Simulation summary

In<sub>3</sub>Ga<sub>3</sub>PSb<sub>5</sub> in Pm, monoclinic | PBEsol0 | calculated energy band gap 1.07 eV
Cs4RbKSb2 in P-62m, hexagonal | HSE | calculated direct band gap 0.837 eV
intermetallic Ti<sub>5</sub>Mo<sub>4</sub>Al in P4/mmm, tetragonal | r²SCAN | calculated density 6.798 g/cc | average nearest-neighbor distance 2.715 Å | lattice parameter a 3.204 Å | lattice parameter c 15.47 Å | average nearest-neighbor distance at the 14-coordinate Mo site 2.918 Å
sodium ferrate(V) in I4/mmm, tetragonal | HSE (remark: not the ground state) | maximum local spin moment 3.160 Bohr magnetons
Mn<sub>6</sub>FeGaO<sub>2</sub> (manganese iron gallium oxide) in Fm-3m, cubic, constrained to the Mn<sub>6</sub>FeGaN<sub>2</sub> lattice | vdW-DF-cx | net magnetization 0.00 μB/atom
Mn2CoGe in P4/mmm | HSE (remark: doubtful: it relaxed to a cell whose proportions differ from the given one's by over 8%) | formation enthalpy -0.26 eV per atom
intermetallic Pt<sub>5</sub>Cu in P-62m, hexagonal, strained +1.8% in shear between [0001] and [1-100] | GGA-PBEsol | average DOS within approximately ±0.2 eV of the Fermi level 1.586 states/eV per atom | strain-induced change in total energy 0.667 meV/atom | shear stress 0.813 GPa
TlSe-type InGaSe<sub>2</sub>, +2.4% uniaxial deformation along [110] | HSE | average volume per atom 26.6 Å³ per atom
SrHg<sub>4</sub>Ge<sub>3</sub> (strontium mercury germanide) in P4/mmm, tetragonal | MACE-MPA-0 (machine-learned potential) | formation enthalpy -0.08 eV per atom
Mg<sub>2</sub>GeTe<sub>4</sub> in I-42m, tetragonal, constrained to the Mg<sub>2</sub>SiTe<sub>4</sub> lattice | GW (G₀W₀@PBE) | calculated energy band gap 1.97 eV
C12H16Cl2AuN4O2 in #2, under 4 GPa | rVV10 (remark: doubtful: the average over energy may be far from the value at the Fermi level itself, and can even change the other way) | average DOS within approximately ±0.4 eV of the Fermi level 0.072 states/eV per atom
NaAgI<sub>6</sub> (sodium silver iodide) in P-1, triclinic, biaxial ε<sub>∥</sub> = +1.5%, (001) plane | AM05 (remark: doubtful: it relaxed to a cell whose proportions differ from the given one's by over 8%) | CBM effective mass 0.87 m_0
C<sub>22</sub>H<sub>12</sub>S<sub>4</sub> in P-1, triclinic | PET-OMat-S+D3(BJ) (machine-learned potential) | average volume per atom 10.8 Å³ per atom; vs measured: volume = 10.92 Å³/atom (93 K, diffraction)
InAlP<sub>2</sub> (indium aluminum phosphide) in P-4m2, tetragonal, +2% uniaxial deformation along [001] | r²SCAN | average volume per atom 23.1 Å³ per atom
BiSb<sub>3</sub>Se<sub>3</sub> in R-3m, rhombohedral | rVV10 | calculated energy band gap 0.00 eV
HfWN<sub>2</sub> (hafnium tungsten nitride) in P-6, hexagonal, biaxial ε<sub>∥</sub> = +1.6%, (10-10) plane | r²SCAN | average volume per atom 11.7 Å³ per atom
SrPb2SnTe3S in Pm, -1% uniaxial strain along [100] | GGA-PBEsol (remark: doubtful) | CBM effective mass 0.20 m_0
intermetallic MnCoFe<sub>2</sub>Ni<sub>2</sub> in P2/m, monoclinic, constrained to the MnCoPt<sub>2</sub>Ni<sub>2</sub> lattice | r²SCAN | net magnetization 2.18 μB/atom
Al3GaInP5 in R3m, No. 160, (0001) biaxial strain, ε∥ = +3.6%, ε⊥ = 0 | GGA-PBEsol | calculated direct band gap 0.997 eV
intermetallic Ti<sub>3</sub>Fe<sub>4</sub>Sn in P4/mmm, tetragonal, constrained to the Ti<sub>3</sub>Fe<sub>4</sub>Ga lattice | GGA-PBEsol | average DOS within approximately ±0.2 eV of the Fermi level 0.378 states/eV per atom
HfZr<sub>3</sub>Sb<sub>2</sub>As<sub>2</sub> in P3m1, trigonal | r²SCAN (remark: doubtful) | average DOS within approximately ±0.2 eV of the Fermi level 0.251 states/eV per atom
intermetallic Co<sub>4</sub>Ni<sub>3</sub>Pt in P2/m, monoclinic | SevenNet-l3i5 (machine-learned potential) | min. optical phonon freq. at Γ (imag. as negative) 55.57 cm-1
LaCu2As2 in P-3m1 | HSE | calculated energy band gap 0.00 eV
urea (CH4N2O) in P-421m, at 3 GPa | MGGAC | calculated energy band gap 6.29 eV; vs measured: CH4N2O (P-421m) at ambient pressure: optical gap = 6.18 eV (optical data)
HfZrSnS6 in R-3 | SOGGA11 | directional harmonic mean hole mass ⟨1/m<sub>h</sub>*⟩⁻¹ 1.185 m_0
tetragonal CHN in I4mm | rev-vdW-DF2 (remark: doubtful) | directional harmonic mean hole mass ⟨1/m<sub>h</sub>*⟩⁻¹ 2.788 m_0
zircon-type scandium orthovanadate, biaxial ε<sub>∥</sub> = +2%, (001) plane | HSE | strain perpendicular to the (001) plane -1.273 %
RuCo2NiAl2 in P3m1, at 2.5 GPa | HSE | calculated energy band gap 0.00 eV
Mg<sub>2</sub>MnN<sub>3</sub> (magnesium manganese nitride) in P-1, triclinic, -3% uniaxial deformation along [001] | r²SCAN | maximum local spin moment 1.385 Bohr magnetons
CoIr<sub>5</sub>Si<sub>3</sub> (cobalt iridium silicide) in I-4m2, tetragonal | DFT-LDA (remark: doubtful) | maximum local spin moment 0.001 Bohr magnetons
Nb<sub>5</sub>AlC<sub>2</sub> (niobium aluminum carbide) in P-6m2, hexagonal, constrained to the Zr<sub>5</sub>AlC<sub>2</sub> lattice | MN12-SX | calculated energy band gap 0.00 eV
intermetallic Mg<sub>5</sub>Cd<sub>3</sub> in Cmmm, orthorhombic | r²SCAN | formation enthalpy -0.08 eV per atom